Simulation summary

1. KRbSeS (#156): PBEsol (remark: without LO-TO splitting) highest optical phonon frequency at Γ 351 1/cm
2. VZnAgO4 (#82), biaxially strained by +1.6% in the (100) plane: PBEsol (remark: without LO-TO splitting) highest optical phonon frequency at Γ 825 1/cm
3. BaSi2 (#191): PBEsol+U (remark: without LO-TO splitting) highest optical phonon frequency at Γ 439 1/cm [measured: BaSi2 (orthorhombic, Pnma): highest zone-centre phonon = 486 cm⁻¹ (film, Raman microscopy)]
4. PtCs2S2 (#71): PBEsol (remark: without LO-TO splitting) highest optical phonon frequency at Γ 346 1/cm